DFT results

Experimentally, undoped AlAgO2 (β, cristobalite type) has a band gap of 2.95 eV.
Q: What does revTPSS give for arsenic on the aluminum site (As_Al) in 2H delafossite AlAgO2 (25% As substitution)?
A: The computed widest gap near the Fermi level is 0.842 eV and the computed gap between filled and empty levels is 0.842 eV.

Q: What does DFT (LDA) give for a neutral carbon interstitial (C_i) in triclinic CuN3C3H4Cl (P-1, triclinic) (supercell size: 24 atoms)?
A: The computed widest gap near the Fermi level is 1.496 eV and the computed gap between filled and empty levels is 0.618 eV.

Q: What does HISS give for a neutral rubidium vacancy defect (Vac_Rb) in orthorhombic Li4RbCsSb2 (Pmm2, orthorhombic) (supercell size: 32 atoms) (remark: doubtful: the k-mesh, or the interpolation on it, may be too coarse)?
A: The computed widest gap near the Fermi level is 1.405 eV, the net spin moment of the cell is 1 μB and the largest spin moment on one atom is 0.080 μB.

As measured, GeS2 (amorphous) has an optical gap of 3.07 eV (298 K, Tauc gap).
Q: What does evGW@r2SCAN give for tetragonal GeS2 (P42/nmc, tetragonal)?
A: The computed widest gap near the Fermi level is 3.105 eV and the computed gap between filled and empty levels is 3.105 eV.

Q: What does HISS give for monoclinic TiCaF5 (C2/c, monoclinic) (remark: doubtful)?
A: The computed widest gap near the Fermi level is 4.835 eV.

In the lab, InAgS2 (I-42d) shows a band gap of 1.87 eV (chalcopyrite, direct).
Q: What does RS-DDH give for chalcopyrite InAgS2 (I-42d, tetragonal)?
A: The computed widest gap near the Fermi level is 1.564 eV and the computed gap between filled and empty levels is 1.564 eV.

Q: What does DFT (r2SCAN) give for arsenic on the selenium site (As_Se) (next to 3 Cu and 1 Hf) in triclinic HfCu2Se2Te (P-1, triclinic) (1 out of 8)?
A: The computed widest gap near the Fermi level is 0.330 eV and the computed gap between filled and empty levels is 0.000 eV.

Q: What does hybrid DFT (HSE06) give for a neutral arsenic antisite on the phosphorus site (As_P) in hexagonal Ca3Sr3As4P2 (P-62m, hexagonal) (supercell size: 36 atoms)?
A: The computed widest gap near the Fermi level is 0.739 eV and the computed gap between filled and empty levels is 0.739 eV.

Q: What does hybrid DFT (HSE06) give for zinc on the vanadium site (Zn_V) in monoclinic V2MgO6 (C2/m, monoclinic) (1 out of 6) (remark: doubtful)?
A: The computed widest gap near the Fermi level is 2.183 eV.

As measured, undoped MoMgO4 (C2/m) has a band gap of 4.97 eV (single crystal, optical absorption edge).
Q: What does hybrid DFT (HSE06) give for copper on the molybdenum site (Cu_Mo) (site 1 of 2) in β-MoMgO4 (1 out of 4) (remark: doubtful)?
A: The computed widest gap near the Fermi level is 1.629 eV.

Task: estimate the DFT (r2SCAN) result for a neutral iron vacancy defect (Vac_Fe) in cubic FeTl2LiF6 (Fm-3m, cubic) (supercell size: 40 atoms).
Answer: computed widest gap near the Fermi level 0.691 eV and computed gap between filled and empty levels 0.691 eV

Task: estimate the DD-PBE0 result for a neutral O interstitial in In2Al3N5 (I-4m2) (50-atom cell).
Answer: computed widest gap near the Fermi level 2.854 eV and computed gap between filled and empty levels 2.854 eV

Task: estimate the DFT (r2SCAN) result for a neutral H interstitial in CsGeO6I (P312) (27-atom cell).
Answer: computed widest gap near the Fermi level 1.592 eV and computed gap between filled and empty levels 0.682 eV

Task: estimate the r2SCAN+D3(BJ)-ATM result for a neutral nitrogen vacancy defect (Vac_N) in monoclinic AlGaNSb (Cc, monoclinic) (supercell size: 40 atoms).
Answer: computed widest gap near the Fermi level 0.456 eV and computed gap between filled and empty levels 0.000 eV

Experimentally, V2O5 (Pmmn) has a band gap of 2.17 eV (n-type, bulk oxide).
Q: What does r2SCAN+rVV10 give for a neutral oxygen vacancy defect (Va_O) (site 5 of 5) in monoclinic V2O5 (Cc, monoclinic) (supercell size: 28 atoms)?
A: The computed widest gap near the Fermi level is 1.484 eV and the computed gap between filled and empty levels is 0.245 eV.

Q: What does hybrid DFT (HSE06) give for a neutral Zn interstitial in CdZn2Se3 (I-4m2) (30-atom cell)?
A: The computed widest gap near the Fermi level is 1.098 eV and the computed gap between filled and empty levels is 1.098 eV.

Task: estimate the HSE06+D3(BJ) result for a neutral Po-on-Sc antisite in ScPoBr (Pmmn) (24-atom cell).
Answer: computed widest gap near the Fermi level 0.217 eV, computed gap between filled and empty levels 0.217 eV and largest spin moment on one atom 0.365 μB

Q: What does DFT-PBEsol give for nickel on the aluminum site (Ni_Al) in monoclinic Al2Sr3As4 (C2/c, monoclinic) (1 out of 8)?
A: The computed widest gap near the Fermi level is 0.589 eV and the computed gap between filled and empty levels is 0.000 eV.

Q: What does DFT-PBEsol give for a neutral sulfur vacancy defect (Vac_S) (site 7 of 7) in monoclinic Zn7CdS7Se (Pm, monoclinic) (supercell size: 32 atoms)?
A: The computed widest gap near the Fermi level is 1.161 eV and the computed gap between filled and empty levels is 1.161 eV.

Task: estimate the r2SCAN0 result for N substituting for O (site 2 of 2) in NaZnSO4F (C2/c) (1 in 16) (remark: doubtful).
Answer: computed widest gap near the Fermi level 4.077 eV

Q: What does optB88-vdW give for a neutral nitrogen vacancy defect (Vac_N) (next to 2 Ge, 1 Hf and 1 Si) in rhombohedral HfGe3Si2N8 (R3m, rhombohedral) (supercell size: 28 atoms)?
A: The computed widest gap near the Fermi level is 0.433 eV and the computed gap between filled and empty levels is 0.000 eV.

As measured, Mg2Ge (Fm-3m) has a band gap of 0.54 eV (polycrystal).
Q: What does hybrid DFT (HSE06) give for antifluorite Mg2Ge (Fm-3m)?
A: The computed widest gap near the Fermi level is 0.531 eV and the computed gap between filled and empty levels is 0.531 eV.

Task: estimate the r2SCAN+D3(BJ) result for strontium on the rubidium site (Sr_Rb) in rhombohedral CdK2Rb2P2 (R-3m, rhombohedral) (1 out of 8) (remark: doubtful: the moment doesn't fit the electron count, so bands are partly filled on this k-mesh).
Answer: computed widest gap near the Fermi level 0.745 eV and computed gap between filled and empty levels 0.000 eV

Task: estimate the DD-r2SCANH result for triclinic SrAs2S4 (P1, triclinic).
Answer: computed widest gap near the Fermi level 2.556 eV and computed gap between filled and empty levels 2.556 eV